Simulation summary

compound, symmetry, system, method, calculated min. direct gap [eV], experiment
CuPt-ordered In0.5Al0.5P, -, -, HSE06@PBE, 2.164, "In0.5Al0.5P (alloy, F-43m): smallest direct gap 2.69 eV (film, 5 K)"
C1 Hf1 O6 Si1, No. 1, under biaxial strain of +3% in the (100) plane, HSE06@PBE, 6.689, -
hexagonal CdS, -, under biaxial strain of +0.8% in the (0001) plane, DFT-HSE06, 1.918, "unstrained CdS (hexagonal, P63mc): band gap 2.53 eV"
Mg1 Na1 O4 V1, No. 63, "ε = +2% along [001], all other strain components zero", DFT-PBEsol, 3.623, -
C1 Ge4 Si5, No. 119, under biaxial strain of +1% in the (001) plane, GFN1-xTB (tight binding), 0.309, -
ordered W0.75Mo0.25Se2, No. 187, under biaxial strain of +1% in the (0001) plane, rVV10, 1.191, -
Ga3AlO6, R3, -, AM05, 3.196, "Al0.5Ga1.5O3 (alloy, monoclinic beta, C2/m): band gap 5.15 eV (film, XPS energy loss onset)"
Cl1 O4 Tl1, No. 216, -, DFT (LDA), 4.598, -